Calculated properties

HSE06 predicts that Ga2Pt2O7 in P2/m has a phonon thermal conductivity along a at 300 K from the BTE with HSE06 force constants of 6.68 W/mK, a lattice thermal conductivity along the b axis at 300 K from the Boltzmann transport equation with HSE06 of 21.22 W/mK, a κL along c at 300 K (HSE06, phonon BTE) of 5.65 W/mK, a phonon mean free path at which the normalized cumulative κL reaches 0.5 (BTE with HSE06, T = 300 K) of 40.3 nm, an isotopically pure mean κL at 300 K (HSE06, BTE) of 11.24 W/mK and a relative weight of the four-phonon channel in the scattering of phonons that carry heat, from HSE06-based Boltzmann transport at 300 K of 8.3 %.

r2SCAN predicts that V6ON5 in P-62m has a ρph(300 K) along the best-conducting direction (r2SCAN) of 11.21 uOhm cm, a r2SCAN electrical resistivity anisotropy ratio (max/min) of 1.06, a phonon-limited resistivity at 77 K from the Ziman formula (r2SCAN) of 0.31 uOhm cm, a phonon-limited temperature coefficient of resistivity α (r2SCAN, 300 K) of 0.511 % per K, a Drude momentum relaxation time at T = 300 K calculated with r²SCAN of 57.6 fs and a r2SCAN plasma frequency of 2.70 eV.

r²SCAN+rVV10 gives Ga2In2SiTe4 in C2 a volume of 31 Å^3/atom.

r2SCAN gives Ag9Zn2Si2 in I-43m a net magnetization of 0.0 Bohr magnetons per atom.

r2SCAN predicts that TiMoSi4 in P4/mmm has a shear elastic modulus of 136 GPa and an E of 326 GPa.

r2SCAN predicts that Ag2Sn2Si3As6 in I-42m has a formation enthalpy of -0.1 eV atom⁻¹.

HSE06 predicts that orthorhombic LaGaO3 in Pnma has a computed direct band gap of 5.56 eV, a ρ of 7.23 g/cm^3 and an E_compound − E_competing phases of 14 meV atom⁻¹. In experiments on it, the band gap is 4.4 eV and the density is 7.208 g/cm³ (perovskite, from unit-cell volume).

r2SCAN predicts that NiFe2NbTi2As3 in I-4m2 has a ρ of 7.30 g/cm^3, an E_compound − E_competing phases of 31 meV atom⁻¹ and a cohesive energy Ec of 4.91 eV atom⁻¹.

r2SCAN gives Rh5Si3 in Pbam a volume of 13 Å^3/atom.

r2SCAN gives the (310) surface of PbHfO3 in I4/m a surface energy γ of 0.4 J m-2.

r²SCAN+rVV10, calibrated gives CoSn3F3 in Pm-3m an IS (119Sn) of 2.70 mm/s.

r2SCAN predicts that PtB in P63/mmc has a volume of 11 Å^3/atom. As measured, it has a volume of 9.91 Å³/atom (diffraction).

r²SCAN, from the Fermi surface predicts that Sc3TeSe in P63mc has a ⟨ωp⟩ of 1.58 eV.

r2SCAN gives the (10-11) surface plane of Cr2B5 in P-3m1 a surface energy γ of 2.8 J m-2.

HSE06 gives MnMgTeO6 in P42nm a net magnetization of 0.3 Bohr magnetons per atom.

r2SCAN gives V4P7 in P-4m2 a compression modulus of 150 GPa.

r2SCAN predicts that Cu3TlS2 in C2/m has a compression modulus of 50 GPa.

r2SCAN gives IrPTe in Pbca a net magnetization of 0.0 Bohr magnetons per atom.

r²SCAN+U gives Mn2AgLaSr3O9 in P3 (remark: the magnetic order is undecided) a net magnetization of 0.0 Bohr magnetons per atom.

r²SCAN+U gives V2TiO7 in P21/c a shear elastic modulus of 22 GPa and an E of 56 GPa.

QSGW with the vertex gives V2Hg3O6 in P-1 a quasiparticle band gap from QSGW including vertex corrections of 2.35 eV and a smallest direct gap in vertex-corrected quasiparticle self-consistent GW of 2.84 eV.

HSE06, of the electrons alone, at long wavelengths predicts that ordered PbZr0.5Ti0.5O3 in R3m has a double refraction of 0.081 and an index of refraction of 2.374. Experiment gives PbZr0.5Ti0.5O3 (alloy, P4mm) a refractive index of 2.54 (film, ellipsometry at 633 nm).

r²SCAN+rVV10 predicts that Al2InSb3 in Cc has a shear elastic modulus of 29 GPa and an E of 73 GPa.

r²SCAN+U gives CaCo5O10 in C2/c a shear elastic modulus of 46 GPa and an E of 114 GPa.

ensemble Monte Carlo (on r²SCAN's valleys corrected by HSE06) gives AlIn4Li2As3Se4 in I-4m2 (bands: hse06, direction: fastest, kelvin: 300, field: 100, length: 50) an average electron velocity over the first 50 nm at 100 kV/cm of 3.94 10⁷ cm/s and a Monte Carlo electron mobility along the field of 1500 cm²/(V s).

r2SCAN predicts that Ag3PdH in P4/mmm has a formation enthalpy of 0.0 eV atom⁻¹.

r2SCAN predicts that ZnO in P42/mnm has a lattice thermal conductivity along the a axis at 300 K from the Boltzmann transport equation with r2SCAN of 24.42 W/mK, a κ_lat,b (300 K, BTE, r2SCAN) of 24.42 W/mK, a κL along c at 300 K (r2SCAN-BTE) of 28.65 W/mK, a κ-weighted median phonon MFP (r2SCAN, BTE, 300 K) of 89.0 nm, a mean κ_lat at 300 K with no phonon–isotope scattering (r2SCAN phonon BTE) of 27.56 W/mK and a four-phonon scattering fraction for heat-carrying modes at 300 K from the Boltzmann transport equation with r2SCAN of 12.6 %. Experimentally, ZnO (P63mc) has a thermal conductivity of 54 W/(m K) (single crystal, along c, 300 K). Experimentally, ZnO (wurtzite, P63mc) has a thermal conductivity of 60 W/(m K) (in the basal plane).

r2SCAN gives TaSiP in P4/nmm a shear elastic modulus of 117 GPa and an E of 291 GPa.

strained cells' levels (r²SCAN, without spin-orbit coupling) gives TlAuTi in F-43m (temperature: 600, bands: hse06, carriers: electrons, doping: 19) a conduction-band deformation potential of 1.3 eV.

r²SCAN+rVV10 predicts that Cu2SrKSb2 in P-3m1 has a compression modulus of 42 GPa.

r2SCAN gives Ta2CN in P63/mmc a net magnetization of 0.0 Bohr magnetons per atom.

r2SCAN gives β-GaO2H in Pmn21 a ρ of 5.39 g/cm^3 and a cohesive energy Ec of 4.39 eV atom⁻¹. Experiment gives GaO2H (phase not stated) a density of 5.23 g/cm³ (orthorhombic).